At the HSE06@PBE level, Ga8Se5S3 in P3m1 (-0.5% biaxial strain in the (0001) plane) shows a calculated direct gap Eg,dir of 2.040 eV.
According to PBEsol+D3(BJ), CdZn3S2Se2 in P3m1 has a calculated direct gap Eg,dir of 0.732 eV.
At the PBE0@PBE level, Al2S3 in Cc (-1.5% biaxial strain in the (001) plane) shows a calculated direct gap Eg,dir of 4.717 eV. Experimentally, unstrained Al2S3 (α, P61) has a band gap of 4.1 eV (300 K).
According to GFN1-xTB (tight binding), TiO2-B (+1.5% biaxial strain in the (100) plane, other dimensions held) has a calculated direct gap Eg,dir of 2.108 eV. Experimentally, unstrained TiO2 (anatase, I41/amd) has a smallest direct gap of 3.5 eV.
According to HSE, wurtzite CdSe in P63mc (-0.75% biaxial strain in the (0001) plane) has a calculated direct gap Eg,dir of 1.623 eV. Experiment gives unstrained CdSe (α, P63mc) a band gap of 1.74 eV (298 K).
At the vdW-DF-C09 level, HfZrO3Se in Pmm2 shows a calculated direct gap Eg,dir of 0.982 eV.
According to GGA-PBEsol, CdZnS2 in Cm (+3.6% shear strain between [100] and [010]) has a calculated direct gap Eg,dir of 1.389 eV.
According to PBE+rVV10L, GaAlAs2 in R3m (on the lattice of GaAlP2) has a calculated direct gap Eg,dir of 1.423 eV.
At the HSE06@PBE level, Se3Cl2 in P21/c shows a calculated direct gap Eg,dir of 2.397 eV.
According to HSE06@PBE, CuPt-type InAlP2 (-3% biaxial strain in the (0001) plane) has a calculated direct gap Eg,dir of 2.122 eV. Experimentally, Al0.5In0.5P (alloy, F-43m) has a smallest direct gap of 2.69 eV (film, 5 K).
According to HSE, Cd4MgSe5 in I-4m2 has a calculated direct gap Eg,dir of 1.847 eV.
At the HSE level, ferroelectric SnPS3 shows a calculated direct gap Eg,dir of 2.767 eV.